Computed values

1. Ru2Sb3 in R-3c: MACE-MPA-0 (machine-learned potential) (remark: without LO-TO splitting) ω_max(Γ) 196 cm^-1
2. LaGa2Si2 in P-3m1: WC (remark: without LO-TO splitting) ω_max(Γ) 316 cm^-1
3. CoCu2Al4 in C2/m: GGA-PBEsol (remark: without LO-TO splitting) ω_max(Γ) 410 cm^-1
4. Rh4Au2Ni5 in P-1: GGA-PBEsol (remark: without LO-TO splitting) ω_max(Γ) 249 cm^-1
5. MgCd2Hg2S5 in C2/m: PET-OMAD-S (machine-learned potential) (remark: without LO-TO splitting) ω_max(Γ) 260 cm^-1
6. Li9NTe3 in Pm-3m: GGA-PBEsol (remark: without LO-TO splitting) ω_max(Γ) 500 cm^-1
7. cesium uranyl chloride (Cs2UO2Cl4) in C2/m, +2.25% equibiaxial strain in (001), other strain components zero: GGA-PBEsol (remark: without LO-TO splitting) ω_max(Γ) 886 cm^-1; vs experiment: unstrained Cs2UO2Cl4 (C2/m): highest zone-centre phonon = 922 cm⁻¹ (infrared spectroscopy)
8. Cs2NiTeO6 in P-3m1: GGA-PBEsol (remark: without LO-TO splitting) ω_max(Γ) 693 cm^-1
9. In2GaAl2N5 in I-4m2: PET-OMAD-S (machine-learned potential) (remark: without LO-TO splitting) ω_max(Γ) 728 cm^-1
10. HfOS in P213, -3% uniaxial strain along [001]: r²SCAN (remark: without LO-TO splitting) ω_max(Γ) 615 cm^-1
11. Ir2Si in P-62m: SevenNet-0 (machine-learned potential) (remark: without LO-TO splitting) ω_max(Γ) 383 cm^-1
12. La3Mn2O7 in I4/mmm: CHGNet 0.3.0 (machine-learned potential) (remark: without LO-TO splitting) ω_max(Γ) 630 cm^-1
13. SnZnSSe in Pmmn: PET-OMat-S (machine-learned potential) (remark: without LO-TO splitting) ω_max(Γ) 233 cm^-1
14. Ca3PdCu in P2_1/m: PET-OMAD-S (machine-learned potential) (remark: without LO-TO splitting) ω_max(Γ) 226 cm^-1
15. Pt4RhCu5 in C2/m: SevenNet-l3i5 (machine-learned potential) (remark: without LO-TO splitting) ω_max(Γ) 207 cm^-1
16. ordered WGe0.5Si1.5 in Cm: PET-OMAD-S (machine-learned potential) (remark: without LO-TO splitting) ω_max(Γ) 409 cm^-1
17. CsInBiH in P3m1: BLYP (remark: without LO-TO splitting) ω_max(Γ) 1235 cm^-1
18. BaMg2Ag3 in P4/mmm: HSE (remark: without LO-TO splitting) ω_max(Γ) 205 cm^-1
19. NaMgSbCl6 in P312: BLYP (remark: without LO-TO splitting) ω_max(Γ) 276 cm^-1
20. Mn4C in Pm-3m: SevenNet-l3i5 (machine-learned potential) (remark: without LO-TO splitting) ω_max(Γ) 676 cm^-1
21. Mg2Ge2P3As in C2: GGA-PBEsol (remark: without LO-TO splitting) ω_max(Γ) 376 cm^-1
22. La2FeGaC in P4/mmm: PET-OMat-S (machine-learned potential) (remark: without LO-TO splitting) ω_max(Γ) 641 cm^-1
23. LiTaTe2 in P6_3/mmc: SevenNet-0 (machine-learned potential) (remark: without LO-TO splitting) ω_max(Γ) 226 cm^-1
24. AuCd2InS4 in I-42m: PET-MAD-S 1.6+D3(BJ) (machine-learned potential) (remark: without LO-TO splitting) ω_max(Γ) 311 cm^-1
25. Li2USe3 in C2/m: SevenNet-0 (machine-learned potential) (remark: without LO-TO splitting) ω_max(Γ) 219 cm^-1
26. In2SeS in P-6m2: LDA (remark: without LO-TO splitting) ω_max(Γ) 282 cm^-1
27. ZrPt7 in I4/mmm: MACE-MPA-0 (machine-learned potential) (remark: without LO-TO splitting) ω_max(Γ) 192 cm^-1
28. Nb8Fe in I4/mmm: PET-OMat-S (machine-learned potential) (remark: without LO-TO splitting) ω_max(Γ) 220 cm^-1
29. ordered ZnGa0.5Al0.5 in Pmma: GGA-PBEsol (remark: without LO-TO splitting) ω_max(Γ) 242 cm^-1
30. ScTiTaO6 in P-31c: GGA-PBEsol (remark: without LO-TO splitting) ω_max(Γ) 749 cm^-1
31. cesium iodate (CsIO3) in R3m, -2.4% equibiaxial strain in (0001), other strain components zero: BLYP (remark: without LO-TO splitting) ω_max(Γ) 638 cm^-1
32. C22H14N2 in P2_1/c, at 1 GPa: r2SCAN+D3(BJ) (remark: without LO-TO splitting) ω_max(Γ) 3564 cm^-1